Simulation summary

rSCAN predicts that FeRh3Al2 (space group P4/mmm, #123) ((001) plane strained biaxially by -0.8%) has a density of electronic states g(E) within roughly 0.2 eV on either side of the Fermi level of 0.361 states/eV per atom, a near-EF spin polarization of -37.39 % and a maximum site-projected spin moment of 3.510 μB.
HSE06 predicts that Mg2InBi5 (space group I4/mmm, #139) has a density of electronic states g(E) within roughly 0.2 eV on either side of the Fermi level of 0.471 states/eV per atom, an elastic constant C13 of 54.08 GPa, an elastic constant C33 of 33.20 GPa and an elastic constant C44 of 0.69 GPa.
r²SCAN+rVV10 predicts that NbNiSi3 (space group Cmmm, #65) (+0.8% axial strain in the [001] direction) has a density of electronic states g(E) within roughly 0.2 eV on either side of the Fermi level of 0.464 states/eV per atom, an energy relative to the unstrained structure of 0.581 meV atom⁻¹ and a uniaxial stress (+ tensile, − compressive) of 1.663 GPa.
SCAN gives Rh4Cu2In2BC (space group I4/mmm, #139) a density of electronic states g(E) within roughly 0.2 eV on either side of the Fermi level of 0.313 states/eV per atom.
TM gives TiSnS2Se2 (space group Cm, #8) (-1.6% axial strain in the [010] direction) a density of electronic states g(E) within roughly 0.2 eV on either side of the Fermi level of 0.198 states/eV per atom.
r²SCAN predicts that ordered TaGa0.75Al0.25 (space group Pmm2, #25) has a density of electronic states g(E) within roughly 0.2 eV on either side of the Fermi level of 0.223 states/eV per atom.
MGGAC gives Ba2CoAuN (space group P4/mmm, #123) ((001) plane strained biaxially by +1%) a density of electronic states g(E) within roughly 0.2 eV on either side of the Fermi level of 0.460 states/eV per atom.
r²SCAN gives PtNiGeSi (space group P4mm) a density of electronic states g(E) within roughly 0.2 eV on either side of the Fermi level of 0.224 states/eV per atom and a mean Fermi speed of 6.453 10⁵ m/s.
PBEsol gives Cr2NbWN4 (space group P3m1, #156) a density of electronic states g(E) within roughly 0.2 eV on either side of the Fermi level of 0.429 states/eV per atom.
LDA gives Mn3Fe2Ni (space group P3m1, #156) a density of electronic states g(E) within roughly 0.2 eV on either side of the Fermi level of 2.000 states/eV per atom, a near-EF spin polarization of 2.41 % and a maximum site-projected spin moment of 2.586 μB.
SCAN gives LaGe4C4 (space group P-6m2, #187) a density of electronic states g(E) within roughly 0.2 eV on either side of the Fermi level of 0.366 states/eV per atom.
r²SCAN gives MgSc3O (space group Cmcm, #63) a density of electronic states g(E) within roughly 0.2 eV on either side of the Fermi level of 0.681 states/eV per atom and an energy relative to the Pm-3m phase of 57.59 meV atom⁻¹.
LDA predicts that PbZnTe2 (space group P4/mmm, #123) has a density of electronic states g(E) within roughly 0.2 eV on either side of the Fermi level of 0.422 states/eV per atom.
PBEsol predicts that InHfTi2N4 (space group P2/m, #10) (+6.75% shear deformation between [001] and [010]) has a density of electronic states g(E) within roughly 0.2 eV on either side of the Fermi level of 0.463 states/eV per atom, an energy relative to the unstrained structure of 22.11 meV atom⁻¹ and a σ_shear of 9.713 GPa.
revTPSS predicts that orthorhombic PdSi has a density of electronic states g(E) within roughly 0.2 eV on either side of the Fermi level of 0.248 states/eV per atom.
AM05 predicts that HfFeRhTl (space group F-43m) has a density of electronic states g(E) within roughly 0.2 eV on either side of the Fermi level of 0.312 states/eV per atom and a mean Fermi speed of 2.725 10⁵ m/s.
r²SCAN predicts that Mo4IrRhCu2 (space group P4/mmm, #123) (-4.5% biaxial strain parallel to (001), zero out-of-plane strain) has a density of electronic states g(E) within roughly 0.2 eV on either side of the Fermi level of 0.891 states/eV per atom, an energy relative to the unstrained structure of 119.0 meV atom⁻¹ and an average of the two in-plane principal stresses (tension taken as positive) of -33.81 GPa.
r²SCAN gives CrAl2 (space group P6/mmm) a density of electronic states g(E) within roughly 0.2 eV on either side of the Fermi level of 0.605 states/eV per atom.
TM gives TaNbB3 (space group Amm2, #38) (ε = +1.5% along [010], all other strain components zero) a density of electronic states g(E) within roughly 0.2 eV on either side of the Fermi level of 0.271 states/eV per atom.
LDA gives ordered Ba0.5Sr0.5IrO3 (space group P3m1, #156) a density of electronic states g(E) within roughly 0.2 eV on either side of the Fermi level of 0.510 states/eV per atom.
PBEsol+SOC predicts that TiFeNiZn (space group F-43m, #216) (lattice fixed to that of TiFeNiAl) has a density of electronic states g(E) within roughly 0.2 eV on either side of the Fermi level of 0.317 states/eV per atom and a maximum site-projected spin moment of 0.000 μB.
r²SCAN+SOC gives Y2CuZn4Ga3 (space group P-4m2, #115) a density of electronic states g(E) within roughly 0.2 eV on either side of the Fermi level of 0.308 states/eV per atom.
r²SCAN gives WIr5 (space group Amm2, #38) ((100) plane strained biaxially by +2.4%) a density of electronic states g(E) within roughly 0.2 eV on either side of the Fermi level of 0.782 states/eV per atom, an energy relative to the unstrained structure of 32.95 meV atom⁻¹ and an average of the two in-plane principal stresses (tension taken as positive) of 14.46 GPa.
PBEsol predicts that V2Pt3Zn (space group P4/mmm, #123) ((110) plane strained biaxially by +0.8%) has a density of electronic states g(E) within roughly 0.2 eV on either side of the Fermi level of 0.586 states/eV per atom, an energy relative to the unstrained structure of 1.391 meV atom⁻¹ and an average of the two in-plane principal stresses (tension taken as positive) of 2.520 GPa.
LAK predicts that Au2InGa2 (space group P63/mmc) (+3% uniaxial strain along [0001], other dimensions held) has a density of electronic states g(E) within roughly 0.2 eV on either side of the Fermi level of 0.302 states/eV per atom.
r²SCAN predicts that LuZr8 (space group P6/mmm, #191) has a density of electronic states g(E) within roughly 0.2 eV on either side of the Fermi level of 0.616 states/eV per atom.
LDA gives Nb5Te4 (space group I4/m, #87) (ε = +3% along [001], all other strain components zero) (remark: doubtful: the average over energy may be far from the value at the Fermi level itself, and can even change the other way) a density of electronic states g(E) within roughly 0.2 eV on either side of the Fermi level of 0.666 states/eV per atom.
PBEsol gives W5Al2C3 (space group R-3m, #166) (-4.5% biaxial strain parallel to (11-20), zero out-of-plane strain) a density of electronic states g(E) within roughly 0.2 eV on either side of the Fermi level of 0.567 states/eV per atom, an energy relative to the unstrained structure of 108.2 meV atom⁻¹ and an average of the two in-plane principal stresses (tension taken as positive) of -32.68 GPa.
PBEsol+SOC gives CoNi (space group Pm-3m, #221) a density of electronic states g(E) within roughly 0.2 eV on either side of the Fermi level of 1.792 states/eV per atom, a maximum site-projected spin moment of 1.701 μB and a largest magnitude of the atomic orbital moment μL of 0.107 μB. Experiment gives CoNi (alloy, Fm-3m) an ordered moment of 1.8 μB (for Co, neutron diffuse scattering).
r²SCAN gives SnGe (space group Amm2) (-1% uniaxial strain along [100]) a density of electronic states g(E) within roughly 0.2 eV on either side of the Fermi level of 0.369 states/eV per atom and a uniaxial stress (+ tensile, − compressive) of -0.737 GPa.
SCAN+rVV10 predicts that GdNiIn2 (space group Cmcm, #63) has a density of electronic states g(E) within roughly 0.2 eV on either side of the Fermi level of 0.422 states/eV per atom, a near-EF spin polarization of -20.73 % and a maximum site-projected spin moment of 7.004 μB.
PBEsol gives LaPt2P (space group Cmmm, #65) (lattice fixed to that of LaRh2P) a density of electronic states g(E) within roughly 0.2 eV on either side of the Fermi level of 0.617 states/eV per atom.